Computed values

Compound	Space group	Case	Theory	Result	measured
MgSrBa2	Cmmm	-	optB86b-vdW	computed electronic band gap 0.0 eV	-
Cd3BeS2Te2	R3m	-	AK13	effective mass of electrons 0.27 m₀	-
VCs2I3F	Immm	-	HSE06 hybrid DFT	max. atomic spin moment ms 2.482 μ_B	-
MnP-type tungsten phosphide	-	uniaxial strain ε = +1% along [100]	DFT (PBEsol)	cell volume per atom 14 A^3/atom	unstrained WP (Pnma): volume = 14.39 Å³/atom (diffraction)